DFT results

## monoclinic GaTe (space group C2/m, No. 12)
revTPSS results
calculated Eg: 1.28 eV
experimental value: band gap 1.66 eV (monoclinic layered, photoluminescence)

## Sr4V2O21Se6 (space group Fdd2, No. 43)
GGA-PBEsol results
calculated Eg: 2.69 eV
experimental value: band gap 2.66 eV (powder, UV-vis diffuse reflectance)